Calculated properties

Crystal, Symmetry, System, Functional, Remark, Result, lab value
magnesium metagermanate, C2/m, -, DFT (PBEsol), without LO-TO splitting, ω_max(Γ) 815 cm^-1, "MgGeO3 (R-3): highest zone-centre phonon = 722 cm⁻¹ (powder, Raman and infrared spectroscopy)"
SnCd2Se2Te, P-3m1, -, DFT-LDA, -, DOS within ~0.2 eV of EF 0.138 states/eV per atom, -
HfTiBrCl7, P1, -, PBE+D3(BJ), doubtful, electron effective mass 4.80 mₑ, -
NiCoHfSi2, I-4m2, "Pd substitutional on Co (Pd_{Co}), 1 out of 5", DFT (PBE), doubtful, total magnetic moment per cell 2.818 μB, -